Ti$_{3}$WSi$_{4}$ (Pmmm, no. 47); r2SCAN+rVV10; energy of formation: -0.38 eV/atom
wurtzite LiBr (P63mc); r²SCAN; energy of formation: -1.84 eV/atom; vs experimental value: LiBr (Fm-3m): formation enthalpy -350.2 kJ/mol (298 K, thermochemical tables)
ZnAu$_{2}$PbSn$_{2}$ (R3m, no. 160); DFT-LDA; energy of formation: -0.04 eV/atom
PtCu$_{2}$ (P$\bar{3}$m1, no. 164); GGA-PBEsol; energy of formation: -0.10 eV/atom
LaRhSn$_{3}$ (I4mm, no. 107); rev-vdW-DF2; energy of formation: -0.53 eV/atom
WSeO$_{6}$ (Pmma, no. 51); GGA-PBEsol (remark: doubtful: it includes the strain energy of another functional's geometry); energy of formation: -1.08 eV/atom
AlInN2 (Pm), Pm order with 56% unlike pairs; GGA-PBE (remark: doubtful: it includes the strain energy of another functional's geometry); energy of formation: -0.27 eV/atom
PdWS$_{4}$ (Imma, no. 74); GGA-PBEsol; energy of formation: -0.35 eV/atom
copper gallium telluride (R3m, no. 160); r²SCAN; energy of formation: -0.29 eV/atom; vs experimental value: CuGaTe2 (I-42d): formation enthalpy -168.2 kJ/mol
MnCoPtNi$_{5}$ (Pmmm, no. 47); PET-OMat-S (machine-learned potential); energy of formation: -0.07 eV/atom
ordered Hf$_{0.5}$Zr$_{0.5}$Si$_{2}$ (F222, no. 22); optB86b-vdW; energy of formation: -0.55 eV/atom
Ge2SbInSe5 (P3m1); PET-OMAD-S (machine-learned potential) (remark: doubtful: it includes the strain energy of another functional's geometry); energy of formation: -0.29 eV/atom
GaAlS$_{3}$ (Cm, no. 8); DFT-LDA; energy of formation: -1.01 eV/atom
SrLaC$_{12}$ (P4/mmm, no. 123); rev-vdW-DF2; energy of formation: 1.45 eV/atom
Al2Se3 (P61); GGA-PBEsol; energy of formation: -0.81 eV/atom; vs experimental value: Al2Se3 (phase not stated): formation enthalpy -135 kcal/mol, or -1.17 eV/atom (298 K)
SnSi7Ge8 (P-4m2); PET-OMAD-S (machine-learned potential); energy of formation: 0.03 eV/atom
NaYOS (Pmm2, no. 25); GGA-PBEsol; energy of formation: -2.08 eV/atom
Au$_{2}$CuIn$_{3}$Sn$_{6}$ (Cm, no. 8); MACE-MPA-0 (machine-learned potential); energy of formation: -0.01 eV/atom
GaAl2BP4 (P3m1); SevenNet-0 (machine-learned potential); energy of formation: -0.36 eV/atom
W$_{3}$VS$_{8}$ (Pmm2, no. 25); DFT-LDA (remark: doubtful: it includes the strain energy of another functional's geometry); energy of formation: -1.13 eV/atom
manganese pyrophosphate (C2/m, no. 12), C2/m starting geometry; DFT-LDA; energy of formation: -2.19 eV/atom
orthorhombic perovskite magnesium metagermanate; LAK (remark: doubtful: it includes the strain energy of another functional's geometry); energy of formation: -2.29 eV/atom; vs experimental value: MgGeO3 (phase not stated): formation enthalpy -1208.3 kJ/mol (298 K)
K$_{2}$TiAs$_{2}$ (Ibam, no. 72); PET-OMAD-S (machine-learned potential); energy of formation: -0.62 eV/atom
PbWS$_{2}$Se$_{2}$ (P2/m, no. 10); r2SCAN+rVV10 (remark: doubtful: it includes the strain energy of another functional's geometry); energy of formation: -0.38 eV/atom
ordered Cs$_{0.5}$Li$_{0.5}$Cl$_{0.5}$Br$_{0.5}$ (R3m, no. 160); WC; energy of formation: -1.90 eV/atom
ordered Al$_{0.5}$In$_{0.5}$As (P$\bar{3}$m1, no. 164); GGA-PBEsol (remark: doubtful: it includes the strain energy of another functional's geometry); energy of formation: 0.09 eV/atom
ordered Mg$_{0.5}$Cd$_{0.5}$S (R$\bar{3}$m, no. 166); GGA-PBE; energy of formation: -0.96 eV/atom
Fe$_{2}$MnPt$_{3}$Ni$_{2}$ (Cmmm, no. 65); GGA-PBEsol; energy of formation: -0.14 eV/atom
BaPbTi$_{2}$O$_{6}$ (P4/mmm, no. 123); GGA-PBEsol; energy of formation: -2.83 eV/atom
ordered Sn$_{0.75}$Si$_{0.25}$Se$_{2}$ (Immm, no. 71); MACE-MPA-0 (machine-learned potential); energy of formation: -0.11 eV/atom
RuCo (Cmmm, no. 65); GGA-PBE (remark: doubtful: it includes the strain energy of another functional's geometry); energy of formation: 0.41 eV/atom
Hf$_{4}$Co$_{7}$Ge$_{6}$ (Im$\bar{3}$m, no. 229); GGA-PBE; energy of formation: -0.58 eV/atom